{"formula": "TiNbSr2O6", "sg": "P4/mmm, #123", "case": "+3% biaxial strain parallel to (001)", "xc": "GGA-PBE", "density of states N(E) averaged over approximately EF ± 0.2 eV [states/eV per atom]": 0.220}
{"formula": "3R-TaS2", "sg": "R3m, #160", "case": "initial symmetry R3m, configuration 1", "xc": "PBE+D3(BJ)", "density of states N(E) averaged over approximately EF ± 0.2 eV [states/eV per atom]": 0.729, "⟨vF⟩ [10⁵ m/s]": 2.785, "Drude plasma energy ħω_p averaged over directions [eV]": 3.039, "unscreened plasma energy in the basal plane [eV]": 3.694, "ħω_p,c [eV]": 0.647, "bulk resistivity × MFP, directional mean [10⁻¹⁶ Ω m²]": 16.19, "expt.": "TaS2 (P63/mmc): plasma energy 2.98 eV (single crystal, in the basal plane, in-plane reflectivity)"}
{"formula": "rocksalt TiN", "sg": "Fm-3m, #225", "xc": "GGA-PBEsol", "density of states N(E) averaged over approximately EF ± 0.2 eV [states/eV per atom]": 0.401, "⟨vF⟩ [10⁵ m/s]": 7.338, "polycrystalline shear modulus in the Voigt-Reuss-Hill approximation [GPa]": 199.2, "Young's modulus E in the Hill approximation [GPa]": 490.2, "elastic modulus C11 [GPa]": 645.2, "elastic modulus C12 [GPa]": 132.3, "expt.": "shear modulus 173 GPa (Brillouin scattering), Young's modulus 350 GPa, C11 631 GPa (cubic), C12 165 GPa (cubic)"}
{"formula": "PtSe", "case": "sheet, keeping the PtTe lattice", "xc": "GGA-PBEsol", "density of states N(E) averaged over approximately EF ± 0.2 eV [states/eV per atom]": 0.715}